Benchmark for Mo5As4 (I4/m)

Lattice constant c. Calculations give 3.294 Å with r²SCAN, 3.246 Å with GGA-PBEsol and 3.292 Å with GGA-PBE. In the lab it is 3.284 Å (powder, X-ray diffraction) and 3.278 Å (Ti5Te4 type).

Lattice constant a. Calculations give 9.572 Å with GGA-PBEsol, 9.679 Å with GGA-PBE and 9.628 Å with r²SCAN. In the lab it is 9.595 Å (powder, X-ray diffraction).